HISS+SOC run on NSZr₄, (110)-oriented film, t_film ≈ 8 Å, surface ∥ parent {100}_tet, Te replacing the outermost S finished: DOS within ~0.2 eV of E_F = 0.501 states/eV per atom
DFT (r2SCAN) run on tetragonal CuOSSc (#129), (100) face, 10.8 Å thick (remark: doubtful: the cells may differ in a second way, such as a distortion that only some of them made, so their differences needn't come from the stated change) finished: surface energy = 0.76 J/m2
r2SCAN+SOC run on monoclinic LaPd₂Sn₂ (#12) (remark: doubtful: it includes the strain energy of another functional's geometry) finished: ΔH_f = -0.84 eV per atom
hybrid DFT (HSE06) run on cubic AgCaCuY (#216), zinc replacing silver (Zn_Ag), 1 in every 8 substituted finished: substitutional energy = -0.05 eV
HISS run on Ti2VSi3 (Amm2) finished: DOS within ~0.2 eV of E_F = 0.296 states/eV per atom
HISS run on cubic TaW (#227), (311) face, 7.7 Å thick finished: WF = 4.07 eV
HLE17 run on RuO2 (Pa-3), Br substituting for O, 1 in 16 finished: DOS within ~0.4 eV of E_F = 0.571 states/eV per atom
DFT-PBEsol run on BaVNiP2 (I-4m2) finished: mean atomic volume = 18.6 A^3/atom
DFT (r2SCAN) run on DyNi2Ge2 (I4/mmm) finished: DOS within ~0.2 eV of E_F = 1.582 states/eV per atom, spin polarization around the Fermi energy = -60.67 %, maximum local spin moment = 4.726 Bohr magnetons
r2SCAN+SOC run on rhombohedral Al₂C₃Ti₄W (#160), neutral vacant titanium site (Va_Ti) (site 4 of 4), supercell size: 40 atoms, reference: pure elements (remark: doubtful: it includes the strain energy of another functional's geometry) finished: E_f = 5.39 eV
DFT (LDA) run on cubic Fe₃Ge (#225) finished: DOS within ~0.4 eV of E_F = 0.937 states/eV per atom, spin polarization around the Fermi energy = -0.72 %, maximum local spin moment = 2.532 Bohr magnetons; vs experimental value: Fe3Ge (Pm-3m): ordered moment = 2.2 μB (for Fe, magnetization and Mossbauer spectroscopy)
r2SCAN+D3(BJ) run on monoclinic Ga₂Se₅ (#12), two-dimensional structure, 2L finished: CBM depth below vacuum = 3.93 eV
hybrid DFT (HSE06) run on orthorhombic FeGa₁₂Mn (#38), neutral vacant gallium site (Va_Ga) (next to 1 Fe, 9 Ga and 1 Mn), supercell size: 28 atoms, reference: pure elements (remark: doubtful: it includes the strain energy of another functional's geometry) finished: E_f = -0.41 eV
hybrid DFT (HSE06) run on Hf₂S₄Te₂V, chlorine replacing sulfur (Cl_S) (next to 1 Hf and 2 V) in a sheet, 1 in every 12 substituted (remark: doubtful: this k-mesh is coarse for a metal) finished: WF = 5.71 eV
HSE06+D3(BJ) run on W2Se3Te (P-6m2) finished: calculated largest gap near E_F = 1.032 eV, calculated ε(lowest unoccupied) − ε(highest occupied) = 1.032 eV
PBEsol+DMFT run on monoclinic AgScSe₄Sn₂ (#10), cobalt replacing silver (Co_Ag), 1 in every 4 substituted finished: highest long-lived on-site d-electron moment in the paramagnetic (PM) phase = 1.911 Bohr magnetons, largest instantaneous d-electron local moment = 1.993 Bohr magnetons
hybrid DFT (HSE06) run on tetragonal Ba₃S₇Ti₂ (#139), chlorine replacing sulfur (Cl_S) (site 3 of 3), 1 in every 14 substituted finished: calculated largest gap near E_F = 0.370 eV, calculated ε(lowest unoccupied) − ε(highest occupied) = 0.000 eV
DFT-PBEsol run on tetragonal AgGaSn₂ (#123), germanium replacing tin (Ge_Sn), with 12.5% germanium (remark: doubtful) finished: DOS within ~0.4 eV of E_F = 0.351 states/eV per atom
DFT-PBEsol run on monoclinic CoGe₂IrV₂ (#6), nickel replacing iridium (Ni_Ir) (site 3 of 4), 1 in every 8 substituted finished: substitutional energy = 0.45 eV
DFT (r2SCAN) run on monoclinic As₂BaMnO₈ (#12) (remark: not the ground state) finished: lattice parameter along the a axis = 8.115 Å, lattice constant b = 5.339 Å, length of lattice vector c = 7.758 Å, ρ_calc = 4.662 g/cm³, average nearest-neighbor distance ⟨d_NN⟩ = 1.789 Å, angle between the a and c axes of the conventional cell = 94.95 deg
HISS run on orthorhombic BaSeTe (#44) finished: calculated band-gap energy = 0.00 eV
hybrid DFT (HSE06) run on BaSnO3 (C2/c), (001) surface, 11.0 Å film finished: calculated band-gap energy = 3.38 eV; vs experimental value: bulk BaSnO3 (perovskite, Pm-3m): band gap = 3.2 eV
WC run on tetragonal ordered Si₀.₅Ge₀.₅O₂ (#82) (remark: doubtful: it includes the strain energy of another functional's geometry) finished: energy of mixing ΔE_mix (reference states: SiO₂ and GeO₂, both in space group I-42d) = 13.17 meV/atom
DFT (LDA) run on trigonal S₆Sn₂Ti (#162), two-dimensional structure, layer number N = 1 finished: CBM depth below vacuum = 6.43 eV
DFT-PBEsol run on orthorhombic CuO₆Ta₂ (#44), (100) face, 5.7 Å thick finished: surface energy = 0.80 J/m2
DFT-PBEsol run on cubic Cr₃Pd (#223) finished: ΔH_f = 0.20 eV per atom
optB86b-vdW run on rhombohedral AgGaZn₂ (#160) finished: DOS within ~0.2 eV of E_F = 0.275 states/eV per atom, average electron speed at the Fermi level = 10.02 10⁵ m/s
hybrid DFT (HSE06) run on B₂Fe₄Nb, (100)-oriented film, ~8 Å thick, indexed on the ordered crystal's axes, outermost Fe replaced by Ru (remark: doubtful: the cells may be in different spin or electronic states, so their differences needn't come from the stated change) finished: WF = 4.87 eV
DFT (r2SCAN) run on Hf3ZrNb2V2N8 (P1) finished: ΔH_f = -1.55 eV per atom
SOGGA run on tetragonal Ni₂RuY₃ (#123), (101) face, 12.7 Å thick (remark: doubtful: it includes the strain energy of another functional's geometry) finished: surface energy = 1.84 J/m2
DFT (r2SCAN) run on In2GaP2Sb (Cm), (010) surface, 6.3 Å film finished: CBM depth below vacuum = 4.51 eV
DD-r2SCANH run on rhombohedral BaNi₂O₈V₂ (#148), fluorine replacing oxygen (F_O) (site 2 of 2), 1 in every 32 substituted finished: calculated largest gap near E_F = 2.824 eV, calculated ε(lowest unoccupied) − ε(highest occupied) = 2.824 eV, total spin magnetic moment of the cell = 1 Bohr magnetons, maximum local spin moment = 1.748 Bohr magnetons